DFT results

* cubic WO3, -0.8% axial strain in the [001] direction: PBEsol (remark: without LO-TO splitting) highest zone-center phonon 609 cm-1
* Ge2Ga2Te5 (P-3m1), using the Ge2Sb2Te5 cell parameters: LDA (remark: without LO-TO splitting) highest zone-center phonon 174 cm-1
* RuWN2 (P4/mmm): MACE-MPA-0 (machine-learned potential) (remark: without LO-TO splitting) highest zone-center phonon 258 cm-1
* MoSeTe (P6_3mc), +1% biaxial strain parallel to (0001): PBE+D3(BJ) (remark: without LO-TO splitting) highest zone-center phonon 319 cm-1
* KHgCl3 (Pm-3m): SevenNet-l3i5 (machine-learned potential) (remark: without LO-TO splitting) highest zone-center phonon 215 cm-1
* ScBi2SbTe6 (R3m): PET-MAD-S 1.6+D3(BJ) (machine-learned potential) (remark: without LO-TO splitting) highest zone-center phonon 228 cm-1
* ordered Sn0.5Si0.5O2 (P2_1): PBEsol (remark: without LO-TO splitting) highest zone-center phonon 1104 cm-1
* Hg4SSeTe2 (P-42m): r2SCAN (remark: without LO-TO splitting) highest zone-center phonon 221 cm-1
* InSb-I, external pressure of 4 GPa: PBE (remark: without LO-TO splitting) highest zone-center phonon 184 cm-1 [experiment: InSb (zinc blende, F-43m) at ambient pressure: highest zone-centre phonon = 180 cm⁻¹ (Raman spectroscopy)]
* hexagonal ZnS, -2% biaxial strain parallel to (0001): PET-MAD-S 1.6 (machine-learned potential) (remark: without LO-TO splitting) highest zone-center phonon 344 cm-1 [experiment: unstrained ZnS (F-43m): highest zone-centre phonon = 277 cm⁻¹ (Raman scattering at room temperature)]
* tetragonal PbTiO3, external pressure of 16 GPa: PBE (remark: without LO-TO splitting) highest zone-center phonon 588 cm-1 [experiment: PbTiO3 (tetragonal, P4mm) at ambient pressure: highest zone-centre phonon = 794 cm⁻¹ (single crystal, A1(LO3) mode, Raman)]
* TiO2-II (Pbcn): PBE (remark: without LO-TO splitting) highest zone-center phonon 784 cm-1 [experiment: TiO2 (rutile, P42/mnm): highest zone-centre phonon = 24.78 THz (B2g mode, Raman scattering)]
* YSi2TaO8 (I-4m2): LDA (remark: without LO-TO splitting) highest zone-center phonon 1070 cm-1
* HgZn2SeTe2 (P3m1): PBE (remark: without LO-TO splitting) highest zone-center phonon 201 cm-1
* In2GaAl3P6 (Cm): GFN1-xTB (tight binding) (remark: without LO-TO splitting) highest zone-center phonon 400 cm-1
* PdNiSi2 (P4mm): PET-MAD-S 1.6 (machine-learned potential) (remark: without LO-TO splitting) highest zone-center phonon 395 cm-1
* NaGaH4 (P4_2/nmc): PBEsol (remark: without LO-TO splitting) highest zone-center phonon 1846 cm-1
* Pb3Sn (C2/m): PBEsol (remark: without LO-TO splitting) highest zone-center phonon 95 cm-1
* ordered Mg0.5Zn0.5O (Pmc2_1), +2% uniaxial deformation along [100], cell otherwise fixed: rigid-ion Morse (force field) (remark: without LO-TO splitting) highest zone-center phonon 623 cm-1
* Y2ScGaN4 (R-3m): r2SCAN (remark: without LO-TO splitting) highest zone-center phonon 620 cm-1
* Sr2BiNbO6 (I4/m): MACE-MPA-0+D3(BJ) (machine-learned potential) (remark: without LO-TO splitting) highest zone-center phonon 727 cm-1
* Zn2SeTe (R3m), +1.5% biaxial strain in the (0001) plane: PBEsol (remark: without LO-TO splitting) highest zone-center phonon 210 cm-1
* InAl3N4 (P3m1), -1.5% biaxial strain in the (0001) plane: PBEsol (remark: without LO-TO splitting) highest zone-center phonon 823 cm-1
* LaO (Fm-3m), using the NdO cell parameters: PBE (remark: without LO-TO splitting) highest zone-center phonon 373 cm-1
* Li2AgF6 (Cmmm): SevenNet-0 (machine-learned potential) (remark: without LO-TO splitting) highest zone-center phonon 441 cm-1
* LiBe2SiGe (P4/nmm): PET-OMAD-S (machine-learned potential) (remark: without LO-TO splitting) highest zone-center phonon 665 cm-1
* Ge2ZrTiO6 (I4mm): PBEsol (remark: without LO-TO splitting) highest zone-center phonon 843 cm-1
* CdHgSTe (P3m1), +2% (0001) biaxial strain, out-of-plane dimension fixed: PBEsol (remark: without LO-TO splitting) highest zone-center phonon 245 cm-1
* ordered ZrS1.5Se0.5 (P-3m1): MACE-MPA-0+D3(BJ) (machine-learned potential) (remark: without LO-TO splitting) highest zone-center phonon 316 cm-1
* hexagonal close-packed Pt, +3% biaxial strain parallel to (0001): MACE-MPA-0 (machine-learned potential) (remark: without LO-TO splitting) highest zone-center phonon 152 cm-1
* Ba2IrO4 (I4/mmm): MACE-MPA-0 (machine-learned potential) (remark: without LO-TO splitting) highest zone-center phonon 487 cm-1
* Bi2Te2Se, sheet, -1% biaxial strain in its plane: PET-OMat-S+D3(BJ) (machine-learned potential) (remark: without LO-TO splitting) highest zone-center phonon 172 cm-1